Computed values

## Ti₂CuAl [#38]
rev-vdW-DF2 results
theoretical bandgap: 0.00 eV

## ZrTiTa₂Mo₆ [#38]
SCAN+rVV10 results
electronic density of states near the Fermi level (within about 0.4 eV): 0.825 states/eV per atom

## Ca₂NH [#164]
WC+SOC results
theoretical lowest direct bandgap: 1.828 eV

## AgInP2Se5S [P1]
HSE06+D3 results
volume: 24.9 Å³/atom

## In₄S₂Te₃Se [#1], +2% biaxial strain in the (010) plane, other dimensions held
HSE06 results
lowest zone-centre optic mode frequency (negative when imaginary): 36.08 cm⁻¹

## HfSi₃CGe₃ [#160]
HSE12 results
theoretical lowest direct bandgap: 1.914 eV

## MoWGe₂Si₂ [#12]
PBEsol+SOC results
theoretical bandgap: 0.00 eV

## LaAlO₃ [#194]
r²SCAN results
volume: 13.6 Å³/atom
lab value: LaAlO3 (Pm-3m): volume 11.08 Å³/atom (diffraction)

## B20 RuGe [P213], -3% uniaxial strain along [001]
PBEsol results
lowest zone-centre optic mode frequency (negative when imaginary): 112.5 cm⁻¹

## AgInSn₂ [#123], +6.75% shear strain between [100] and [001]
PBEsol results
theoretical bandgap: 0.00 eV

## Ba2Cd3AuGe4 [C222]
PET-MAD-S 1.6 (machine-learned potential) results
incompressibility: 55 GPa

## SrCa₅Te₆ [#12]
PET-OMat-S (machine-learned potential) results
VRH shear modulus G: 22.52 GPa
VRH Young's modulus: 55.64 GPa
ν (Hill average): 0.235
longitudinal wave velocity of the polycrystalline aggregate: 3.874 km s⁻¹
polycrystalline transverse sound velocity: 2.279 km s⁻¹
θ_D^el: 233.0 K